DFT (r2SCAN) gives BaZnPbGa2 intermetallic in Imm2, no. 44 a density of 7.266 g/cm³, a mean distance to the nearest neighbour of 2.847 Å, a lattice constant a of 4.746 Å, a lattice constant b of 4.769 Å, a lattice constant c of 11.09 Å and a mean distance from the Pb site to its 4 nearest neighbours of 2.817 Å.

DFT (r2SCAN) gives the silver cobalt gallium telluride AgCo2GaTe4 in I-42m, no. 121 (remark: not the ground state; doubtful) a density of 6.418 g/cm³, a mean distance to the nearest neighbour of 2.512 Å, a lattice constant a of 6.001 Å, a lattice constant c of 11.58 Å and a mean distance from the Co site to its 4 nearest neighbours of 2.448 Å.

DFT-PBEsol predicts that the lanthanum ruthenium boride LaRu3B2 in P6/mmm, no. 191 has a density of 9.656 g/cm³, a mean distance to the nearest neighbour of 2.324 Å, a lattice constant a of 5.551 Å, a lattice constant c of 2.989 Å and a mean distance from the La site to its 20 nearest neighbours of 3.152 Å. In experiments on LaRu3B2 (P6/mmm), a = 5.605, c = 3.006 Å (diffraction).

DFT (r2SCAN) gives the tungsten aluminum oxide WAlO4 in Cm, no. 8 a density of 7.477 g/cm³, a mean distance to the nearest neighbour of 1.911 Å, a lattice constant a of 13.01 Å, a lattice constant b of 5.770 Å, a lattice constant c of 9.186 Å and a β of the conventional cell of 134.9 °. When WAlO4 (C2/m) is measured, the density is 7.69 g/cm³ (single crystal).

r²SCAN+D3(BJ) gives C6H9GaF3NO in P21/c a density of 1.970 g/cm³, a mean distance to the nearest neighbour of 1.225 Å, a lattice constant a of 7.709 Å, a β of the conventional cell of 91.45 ° and a mean distance from the Ga site to its 4 nearest neighbours of 1.838 Å.

DFT (r2SCAN) gives Sc4NiIn3 intermetallic in P4/mmm, no. 123 (spins alternating (110) planes) a density of 5.850 g/cm³ and a mean distance to the nearest neighbour of 2.975 Å.

DFT (r2SCAN) predicts that Ta8Nb2MnMo intermetallic in I4/mmm, no. 139 has a density of 14.36 g/cm³, a mean distance to the nearest neighbour of 2.783 Å, a lattice constant a of 4.569 Å, a lattice constant c of 19.77 Å and a mean distance from the Mn site to its 8 nearest neighbours of 2.745 Å.

DFT-PBEsol gives CuF2 in I4/mmm (remark: not the ground state) a density of 5.515 g/cm³, a mean distance to the nearest neighbour of 2.149 Å, a lattice constant a of 3.515 Å, a lattice constant c of 4.949 Å and a mean distance from the Cu site to its 8 nearest neighbours of 2.149 Å. Measurements on CuF2 (P21/c) find a density of 4.85 g/cm³.

rVV10 predicts that HfTaW6S12Se4 in Imm2, no. 44 has a density of 7.551 g/cm³, a mean distance to the nearest neighbour of 2.496 Å, a lattice constant a of 3.296 Å, a lattice constant b of 50.58 Å, a lattice constant c of 5.705 Å and a mean distance from the Hf site to its 6 nearest neighbours of 2.642 Å.

hybrid DFT (HSE06) predicts that the rubidium palladium hydride Rb2PdH6 in Fm-3m, no. 225 (+1% biaxial strain in the (001) plane) has a density of 2.944 g/cm³, a mean distance to the nearest neighbour of 1.949 Å, a shortest distance from Pd to its first shell of neighbours of 1.625 Å, a longest distance from Pd to its first shell of neighbours of 1.625 Å and a strain normal to the (001) plane of -0.763 %.

DFT (r2SCAN) gives RhIn3 intermetallic in Pnma, no. 62 a density of 8.936 g/cm³, a mean distance to the nearest neighbour of 2.746 Å, a lattice constant a of 7.421 Å, a lattice constant b of 8.372 Å, a lattice constant c of 5.352 Å and a shortest distance from Rh to another atom of 2.739 Å.

DFT (r2SCAN) predicts that ordered K1.5Rb1.5H2F in C2, no. 5 has a density of 2.487 g/cm³, a mean distance to the nearest neighbour of 2.759 Å, a lattice constant a of 6.972 Å, a lattice constant b of 12.13 Å, a lattice constant c of 6.968 Å and a β of the conventional cell of 109.7 °.

DFT-PBEsol gives NbFe2Ni5 intermetallic in I4/mmm, no. 139 a density of 9.071 g/cm³, a mean distance to the nearest neighbour of 2.510 Å, a lattice constant a of 5.021 Å, a lattice constant c of 7.234 Å and a mean distance from the Nb site to its 12 nearest neighbours of 2.526 Å.

DFT (r2SCAN) gives Sc3RuIr2Pb3 intermetallic in P-62m, no. 189 a density of 11.79 g/cm³, a mean distance to the nearest neighbour of 2.825 Å, a lattice constant a of 7.804 Å, a lattice constant c of 3.316 Å and a mean distance from the Pb site to its 12 nearest neighbours of 3.054 Å.

DFT (r2SCAN) gives the lanthanum palladium platinum germanide LaPdPtGe2 in C2, no. 5 a density of 9.874 g/cm³, a mean distance to the nearest neighbour of 2.643 Å, a lattice constant a of 6.103 Å, a lattice constant b of 19.41 Å, a lattice constant c of 5.795 Å and a β of the conventional cell of 120.6 °.

DFT (r2SCAN) gives Li2LaRuO6 in Fm-3m a density of 3.931 g/cm³, a mean distance to the nearest neighbour of 2.134 Å, a lattice constant a of 8.393 Å and a mean distance from the Li site to its 12 nearest neighbours of 2.977 Å.

DFT (r2SCAN) predicts that the cesium silver ruthenium chloride CsAgRuCl6 in P312, no. 149 has a density of 3.143 g/cm³, a mean distance to the nearest neighbour of 2.504 Å, a lattice constant a of 6.664 Å, a lattice constant c of 7.619 Å and a mean distance from the Cs site to its 6 nearest neighbours of 3.462 Å.

DFT (r2SCAN) predicts that Ti5Ge3Se in P63/mcm, no. 193 has a density of 6.178 g/cm³, a mean distance to the nearest neighbour of 2.585 Å, a lattice constant a of 7.751 Å, a lattice constant c of 5.540 Å and a mean distance from the Se site to its 6 nearest neighbours of 2.517 Å.

DFT (r2SCAN) predicts that ordered In0.8Ga0.2As0.1P0.1Sb0.8 in C222, no. 21 has a density of 5.509 g/cm³, a mean distance to the nearest neighbour of 2.720 Å, a lattice constant a of 6.358 Å, a lattice constant b of 31.88 Å, a lattice constant c of 6.358 Å and a mean distance from the Ga site to its 4 nearest neighbours of 2.692 Å.

DFT (r2SCAN) predicts that Sn7Pb6Si in R3m has a density of 6.758 g/cm³, a mean distance to the nearest neighbour of 2.843 Å, a lattice constant a of 4.687 Å, a lattice constant c of 81.44 Å and a mean distance from the Pb site to its 4 nearest neighbours of 2.921 Å.

r²SCAN+rVV10 gives the tin oxide SnO in P63mc, no. 186 a density of 5.942 g/cm³, a mean distance to the nearest neighbour of 2.163 Å, a lattice constant a of 3.793 Å, a lattice constant c of 12.08 Å and a mean distance from the Sn site to its 4 nearest neighbours of 2.257 Å. In the lab, SnO (tetragonal, P4/nmm) shows a density of 6.45 g/cm³ (298 K).

DFT-PBEsol gives Ba2Ca2Ag4BiSb3 in Cm, no. 8 a density of 6.869 g/cm³, a mean distance to the nearest neighbour of 2.949 Å, a lattice constant a of 18.58 Å, a lattice constant b of 4.778 Å, a lattice constant c of 8.273 Å and a β of the conventional cell of 116.4 °.

DFT-PBEsol predicts that Pd12Ag3Sn intermetallic in P4/mmm, no. 123 has a density of 11.77 g/cm³, a mean distance to the nearest neighbour of 2.768 Å, a lattice constant a of 3.948 Å, a lattice constant c of 15.57 Å and a mean distance from the Pd site to its 12 nearest neighbours of 2.778 Å.

DFT (r2SCAN) gives In2AlPN4 in Pm, no. 6 a density of 5.142 g/cm³, a mean distance to the nearest neighbour of 1.820 Å, a lattice constant a of 5.028 Å, a lattice constant b of 3.059 Å, a lattice constant c of 7.562 Å and a β of the conventional cell of 107.4 °.

DFT-PBEsol predicts that Fe4PtPd intermetallic in F-43m, no. 216 (+1% uniaxial strain along [001]) has a density of 11.80 g/cm³, a mean distance to the nearest neighbour of 2.478 Å, a shortest distance from Pt to its first shell of neighbours of 2.753 Å, a longest distance from Pt to its first shell of neighbours of 2.884 Å and a mean transverse strain of -0.321 %.

DFT (r2SCAN) gives the lanthanum palladium zinc silicide LaPdZn2Si in Imm2, no. 44 a density of 7.124 g/cm³, a mean distance to the nearest neighbour of 2.616 Å, a lattice constant a of 4.271 Å, a lattice constant b of 4.336 Å, a lattice constant c of 10.17 Å and a mean distance from the Pd site to its 4 nearest neighbours of 2.527 Å.

DFT (r2SCAN) predicts that Ba5MgTe5S in Cm, no. 8 has a density of 4.809 g/cm³, a mean distance to the nearest neighbour of 3.148 Å, a lattice constant a of 8.437 Å, a lattice constant b of 14.37 Å, a lattice constant c of 8.435 Å and a β of the conventional cell of 111.1 °.

hybrid DFT (HSE06) predicts that Mg2BiSbO6 in R-3, no. 148 has a density of 6.289 g/cm³, a mean distance to the nearest neighbour of 2.035 Å, a lattice constant a of 5.506 Å, a lattice constant c of 14.34 Å and a mean distance from the Mg site to its 6 nearest neighbours of 2.156 Å.

DFT-PBEsol predicts that CrGa2 intermetallic in P6/mmm, no. 191 has a density of 7.305 g/cm³, a mean distance to the nearest neighbour of 2.563 Å, a lattice constant a of 4.243 Å, a lattice constant c of 2.791 Å and a mean distance from the Ga site to its 3 nearest neighbours of 2.450 Å.

DFT (r2SCAN) gives ScTiPt intermetallic in P-62m, no. 189 a density of 8.597 g/cm³, a mean distance to the nearest neighbour of 2.630 Å, a lattice constant a of 6.592 Å, a lattice constant c of 4.432 Å and a mean distance from the Pt site to its first shell of neighbours of 2.666 Å.

DFT (r2SCAN) gives the zirconium thallium nitride Zr2TlN in P63/mmc, no. 194 a density of 9.413 g/cm³, a mean distance to the nearest neighbour of 2.491 Å, a lattice constant a of 3.317 Å, a lattice constant c of 14.84 Å and a mean distance from the Tl site to its 12 nearest neighbours of 3.224 Å. In experiments on it, the density is 9.6 g/cm³ (M2AX (211 MAX phase), theoretical density from lattice parameters) and a = 3.3, c = 14.71 Å (MAX phase).

DFT-PBEsol gives ordered SnS0.5Se0.5Te in P2, no. 3 a density of 5.497 g/cm³ and a mean distance to the nearest neighbour of 2.623 Å.